According to r²SCAN, Pb4SSeTe2 (space group P3m1) (on the lattice of Hg4SSeTe2) (remark: without LO-TO splitting) has a top optical phonon of 264 cm⁻¹.

At the PBEsol level, MoZr2C3 (space group P3m1) (remark: without LO-TO splitting) shows a top optical phonon of 703 cm⁻¹.

According to PBEsol, AlIrNb6 (space group Pm-3, #200) has an energy of formation of -0.34 eV per atom.

At the PBEsol level, SrO2 (strontium dioxide) (space group Pna2_1, #33) shows a mean lattice thermal conductivity at 300 K of 4.111 W/(m K) and a mean lattice thermal conductivity at 300 K with a single isotope of each element of 4.117 W/(m K).

At the rigid-ion Morse (force field) level, ilmenite-type magnesium metagermanate (space group R-3, #148) shows a volume of 9.9 Å³ per atom. Experimentally, MgGeO3 (R-3) has a volume of 9.67 Å³/atom (diffraction).

According to HSE06+D3, MgSnO3 (magnesium metastannate) (space group P2_1/m, #11) has a mean distance from the Sn site to its 4 nearest neighbours of 1.960 Å.

At the MACE-MPA-0 (machine-learned potential) level, Lu2Ba3O7 (space group I4/mmm, #139) (biaxially strained by +1% in the (110) plane) shows a volume of 17.5 Å³ per atom.

According to LDA, ScTaO4 (space group P21/c) (remark: doubtful: it includes the strain energy of another functional's geometry) has an energy of formation of -3.56 eV per atom.

According to PBEsol+DMFT, RhTiAs (space group P-62m, #189) has a largest lasting moment of a d shell in the paramagnet of 0.101 μB, a largest instantaneous moment of a d shell of 1.617 μB and a mass enhancement of the quasiparticles of 1.173.

At the SevenNet-0 (machine-learned potential) level, Ga2Ru2YC (space group P4/mmm, #123) shows an energy of formation of -0.48 eV per atom.

According to PET-OMat-S+D3(BJ) (machine-learned potential), wurtzite zinc monosulfide (+6.75% shear deformation between [1-100] and [0001]) (remark: without LO-TO splitting) has a top optical phonon of 341 cm⁻¹. Experimentally, unstrained ZnS (F-43m) has a highest zone-centre phonon of 277 cm⁻¹ (Raman scattering at room temperature).

According to r²SCAN, AlBAs2 (space group R3m, #160) (remark: without LO-TO splitting) has a top optical phonon of 666 cm⁻¹.

At the MACE-MPA-0+D3(BJ) (machine-learned potential) level, ordered In0.5Ga0.5S0.5Se0.5 (space group R3m, #160) shows a bulk modulus of 37 GPa.

According to LDA (VWN)+SOC, WTi2Mg (space group P4/mmm, #123) has a density of states within about 0.2 eV of the Fermi level of 1.069 states/eV per atom and a mean Fermi velocity of 2.466 10⁵ m/s.

According to HSE06, Al2Co3 (space group R-3m, #166) (remark: doubtful) has an energy of formation of -0.28 eV per atom.

At the PET-OMat-S (machine-learned potential) level, GaTlMg6N (space group F-43m, #216) shows an energy of formation of -0.25 eV per atom.